{"compound": "Pd3AgCu2", "space_group": "P-3m1", "method": "DFT (r2SCAN)", "remark": "without LO-TO splitting", "maximum zone-center phonon frequency (no LO-TO splitting) [cm^-1]": 245}
{"compound": "metacinnabar (mercuric sulfide)", "system": "+2.4% shear strain between [110] and [001]", "method": "DFT (PBEsol)", "remark": "without LO-TO splitting", "maximum zone-center phonon frequency (no LO-TO splitting) [cm^-1]": 172, "experiment": "HgS (F-43m): highest zone-centre phonon = 177 cm⁻¹ (film, optical spectra)"}
{"compound": "HfNi6Sn", "space_group": "P4/mmm", "method": "DFT (PBEsol)", "remark": "without LO-TO splitting", "maximum zone-center phonon frequency (no LO-TO splitting) [cm^-1]": 252}
{"compound": "PtPdSi4", "space_group": "P4/mmm", "system": "at 15 GPa", "method": "hybrid DFT (HSE06)", "remark": "without LO-TO splitting", "maximum zone-center phonon frequency (no LO-TO splitting) [cm^-1]": 478}
{"compound": "AlBN2", "space_group": "R3m", "system": "at 15 GPa", "method": "DFT (PBEsol)", "remark": "without LO-TO splitting", "maximum zone-center phonon frequency (no LO-TO splitting) [cm^-1]": 1203}
{"compound": "Nb3W3Ge2Si", "space_group": "P-62m", "method": "MACE-MPA-0 (machine-learned potential)", "remark": "without LO-TO splitting", "maximum zone-center phonon frequency (no LO-TO splitting) [cm^-1]": 467}
{"compound": "BaSrCu2As2", "space_group": "P-3m1", "method": "hybrid DFT (HSE06)", "remark": "without LO-TO splitting", "maximum zone-center phonon frequency (no LO-TO splitting) [cm^-1]": 183}
{"compound": "Rb5AuO2Te", "space_group": "P4/mmm", "method": "DFT (PBEsol)", "remark": "without LO-TO splitting", "maximum zone-center phonon frequency (no LO-TO splitting) [cm^-1]": 587}
{"compound": "TiZrTa2Si2", "space_group": "I4mm", "method": "hybrid DFT (HSE06)", "remark": "without LO-TO splitting", "maximum zone-center phonon frequency (no LO-TO splitting) [cm^-1]": 402}
{"compound": "CaRuSn", "space_group": "P4/nmm", "method": "hybrid DFT (HSE06)", "remark": "without LO-TO splitting", "maximum zone-center phonon frequency (no LO-TO splitting) [cm^-1]": 233}
{"compound": "WMo2", "space_group": "P-1", "system": "-1.5% biaxial strain in the (010) plane", "method": "DFT (PBEsol)", "remark": "without LO-TO splitting", "maximum zone-center phonon frequency (no LO-TO splitting) [cm^-1]": 272}
{"compound": "CaSr3S4", "space_group": "P4/mmm", "system": "+3% biaxial strain in the (100) plane", "method": "DFT (r2SCAN)", "remark": "without LO-TO splitting", "maximum zone-center phonon frequency (no LO-TO splitting) [cm^-1]": 260}
{"compound": "Zr5Zn", "space_group": "P4/mmm", "method": "HISS", "remark": "without LO-TO splitting", "maximum zone-center phonon frequency (no LO-TO splitting) [cm^-1]": 196}
{"compound": "NbIrTiAl", "space_group": "F-43m", "method": "DFT (PBEsol)", "remark": "not the ground state; without LO-TO splitting", "maximum zone-center phonon frequency (no LO-TO splitting) [cm^-1]": 311}
{"compound": "GeSbO2I", "space_group": "I4mm", "method": "DFT (PBEsol)", "remark": "without LO-TO splitting", "maximum zone-center phonon frequency (no LO-TO splitting) [cm^-1]": 397}
{"compound": "Al8P5Sb3", "space_group": "Pm", "system": "+0.75% biaxial strain in the (010) plane", "method": "DFT (r2SCAN)", "remark": "without LO-TO splitting", "maximum zone-center phonon frequency (no LO-TO splitting) [cm^-1]": 442}
{"compound": "TiSi3C4", "space_group": "P-4m2", "method": "DFT (r2SCAN)", "remark": "without LO-TO splitting", "maximum zone-center phonon frequency (no LO-TO splitting) [cm^-1]": 872}
{"compound": "Sr2AsI", "space_group": "R-3m", "system": "-1.5% uniaxial strain along [1-100]", "method": "hybrid DFT (HSE06)", "remark": "without LO-TO splitting", "maximum zone-center phonon frequency (no LO-TO splitting) [cm^-1]": 157}
{"compound": "Mo6RhAg", "space_group": "Pm-3", "method": "PET-OMat-S (machine-learned potential)", "remark": "without LO-TO splitting", "maximum zone-center phonon frequency (no LO-TO splitting) [cm^-1]": 241}
{"compound": "CaSrSTe", "space_group": "R3m", "method": "PET-MAD-S 1.6 (machine-learned potential)", "remark": "without LO-TO splitting", "maximum zone-center phonon frequency (no LO-TO splitting) [cm^-1]": 222}
{"compound": "Cu2ZnSnS4", "space_group": "P-42m", "system": "-3.6% biaxial strain in the (001) plane", "method": "PET-OMAD-S (machine-learned potential)", "remark": "without LO-TO splitting", "maximum zone-center phonon frequency (no LO-TO splitting) [cm^-1]": 338, "experiment": "unstrained Cu2ZnSnS4 (I-4): highest zone-centre phonon = 352 cm⁻¹ (single crystal, polarised Raman scattering)"}
{"compound": "Ti3Pt2Ga", "space_group": "P4/mmm", "method": "DFT (r2SCAN)", "remark": "without LO-TO splitting", "maximum zone-center phonon frequency (no LO-TO splitting) [cm^-1]": 296}
{"compound": "AsSeBr", "space_group": "P3m1", "method": "r²SCAN+D3(BJ)", "remark": "without LO-TO splitting", "maximum zone-center phonon frequency (no LO-TO splitting) [cm^-1]": 265}
{"compound": "BaNbP2O8", "space_group": "C2/m", "method": "hybrid DFT (HSE06)", "remark": "without LO-TO splitting", "maximum zone-center phonon frequency (no LO-TO splitting) [cm^-1]": 1206}
{"compound": "CsRb2AgF4", "space_group": "Imm2", "method": "DFT (r2SCAN)", "remark": "without LO-TO splitting", "maximum zone-center phonon frequency (no LO-TO splitting) [cm^-1]": 324}
{"compound": "SbAuNiSn", "space_group": "P3m1", "method": "DFT (PBEsol)", "remark": "without LO-TO splitting", "maximum zone-center phonon frequency (no LO-TO splitting) [cm^-1]": 216}
{"compound": "LaPdAgGa2", "space_group": "I-4m2", "method": "DFT (r2SCAN)", "remark": "without LO-TO splitting", "maximum zone-center phonon frequency (no LO-TO splitting) [cm^-1]": 200}
{"compound": "cobalt monoboride (CoB)", "space_group": "Pnma", "system": "-3% biaxial strain in the (010) plane", "method": "DFT (PBEsol)", "remark": "without LO-TO splitting", "maximum zone-center phonon frequency (no LO-TO splitting) [cm^-1]": 718}
{"compound": "VCo", "space_group": "Pm-3m", "method": "DFT-LDA", "remark": "without LO-TO splitting", "maximum zone-center phonon frequency (no LO-TO splitting) [cm^-1]": 198}
{"compound": "Co2Sn3Pb", "space_group": "Fmm2", "method": "hybrid DFT (HSE06)", "remark": "without LO-TO splitting", "maximum zone-center phonon frequency (no LO-TO splitting) [cm^-1]": 215}
{"compound": "SrLi2SiTe4", "space_group": "I-42m", "system": "+2.4% biaxial strain in the (001) plane, other dimensions held", "method": "hybrid DFT (HSE06)", "remark": "without LO-TO splitting", "maximum zone-center phonon frequency (no LO-TO splitting) [cm^-1]": 356}
{"compound": "NbOsP", "space_group": "F-43m", "method": "MACE-MPA-0 (machine-learned potential)", "remark": "without LO-TO splitting", "maximum zone-center phonon frequency (no LO-TO splitting) [cm^-1]": 213}